Calculated properties

We ran the study of a defect (r²SCAN+rVV10, against HSE06's band edges) on C on O's site in Au2(SeO3)2(SeO4) (Cmc21) and found that its defect formation energy E_f (EF at midgap, most favorable chemical potentials) is 4.87 eV. We ran r2SCAN meta-GGA on Ba3ZnO4 (Pnma, orthorhombic) and found that its E_form is -2.43 eV/atom. When wurtz-stannite Cu2MgSiSe4 is calculated with HSE06 hybrid DFT, the calculated lowest direct bandgap is 2.11 eV, the calculated energy gap including spin-orbit interaction is 2.08 eV, the mass density is 4.61 g/cm³ and the formation energy with respect to competing phases is -16 meV per atom. In experiments on Cu2MgSiSe4 (Pmn21), the density is 4.676 g/cm³ (orthorhombic, single crystal, calculated from X-ray cell). We ran r2SCAN meta-GGA on Y12Ag5In (Immm, orthorhombic) and found that its bulk elastic modulus is 55 GPa. We ran G0W0@r²SCAN on palmierite-type Ba3Nb2O8 and found that its calculated QP gap at the G0W0 level is 6.76 eV. We ran HSE06 hybrid DFT on Al5O3N3 (Pmm2, orthorhombic) and found that its calculated lowest direct bandgap is 5.18 eV. When the (100) surface of TaNb2O6 (P42/mnm) is calculated with DFT (PBEsol) (remark: perhaps lowered by a distortion), the surface energy γ is 1.14 J m-2. When a (110)-oriented surface of Heusler Au2ZrIn is calculated with BEEF-vdW, on RPBE's structures, the adsorption energy ΔE_H calculated with the BEEF-vdW functional is 0.12 eV, the ΔE_CO* (BEEF-vdW) is -1.26 eV and the hydrogen adsorption energy minus CO adsorption energy calculated with the BEEF-vdW functional is 1.38 eV. When Li5Ag4 (I4/mmm, tetragonal) is calculated with r2SCAN meta-GGA, the elongation of the equilibrium crystal shape is 1.13, the ECS flatness is 1, the fraction of the Wulff shape covered by the predominant {hkl} family is 23 %, the area-weighted mean surface energy from the Wulff construction is 0.706 J m-2, the E_f of a 5 nm nanoparticle is -0.061 eV/atom and the equilibrium crystal shape (ECS) sphericity Ψ is 0.96. We ran r2SCAN meta-GGA on CaMnFeGe2 (P4/nmm, tetragonal) and found that its V/N is 18.0 A^3/atom. When Sc16AgAl47 (I4/mmm) is calculated with r2SCAN meta-GGA, the magnetic moment is 0.00 Bohr magnetons per atom. When BaZnOS (Cmcm, orthorhombic) is calculated with DD-RSH-CAM with spin-orbit coupling, the calculated VBM–CBM gap is 4.17 eV. Measurements on BaZnOS (Cmcm) find a band gap of 3.9 eV (powder, diffuse reflectance). When FeCo6Al5 (Cmmm, orthorhombic) is calculated with r2SCAN meta-GGA, the V/N is 11.4 A^3/atom. We ran r2SCAN meta-GGA on Ti2TaSn (Cmcm, orthorhombic) and found that its mass density is 9.17 g/cm³, its formation energy with respect to competing phases is -7 meV per atom, its cohesive energy Ec is 5.41 eV/atom and its density of states at the Fermi level is 0.86 per eV per atom. When a (101)-oriented surface of HfMoSi (Pnma, orthorhombic) is calculated with r2SCAN meta-GGA, the r2SCAN molecular adsorption energy of NH3 is -1.37 eV. We ran r2SCAN meta-GGA on LiTi18Ga6C6 (Cm, monoclinic) (without spin polarization) and found that its E_form is -0.64 eV/atom. When a (111)-oriented surface of MgSeO4 (Cmcm, orthorhombic) is calculated with r2SCAN meta-GGA, the surface energy γ is 0.62 J m-2. When Hf2InN (P63/mmc, hexagonal) is calculated with DFT-LDA, the magnetic moment is 0.00 Bohr magnetons per atom. We ran r2SCAN meta-GGA on Ca6HfS8 (Fm-3m, cubic) and found that its magnetic moment is 0.00 Bohr magnetons per atom. When BaAgSeF (P4/nmm, tetragonal) is calculated with r²SCAN+rVV10, the modulus of rigidity is 26 GPa and the modulus of elasticity is 67 GPa. We ran RPBE on a (11-21)-oriented surface of TmRuP (P-62m, hexagonal) and found that its E_ads(N) from RPBE is -0.47 eV. We ran r2SCAN meta-GGA on Hf5NiSn3 (P63/mcm, hexagonal) and found that its elongation of the equilibrium crystal shape is 1.11, its ECS flatness is 1, its fraction of the Wulff shape covered by the predominant {hkl} family is 46.3 %, its area-weighted mean surface energy from the Wulff construction is 1.50 J m-2, its E_f of a 5 nm nanoparticle is -0.210 eV/atom and its equilibrium crystal shape (ECS) sphericity Ψ is 0.94. We ran r²SCAN+U on Ni5ZrO4(BO3)2 (Pnma, orthorhombic) and found that its vertical energy spacing from the valence band edge to the next band below is 0.14 eV, its smallest energy separation to the next band among states near the valence band maximum is 0.03 eV and its splitting between the spin-up and spin-down valence band maxima is 0.00 eV. We ran r2SCAN meta-GGA on Cd4Zn11CrSe16 (I222, orthorhombic) and found that its mass density is 5.32 g/cm³, its formation energy with respect to competing phases is 37 meV per atom and its cohesive energy Ec is 2.79 eV/atom.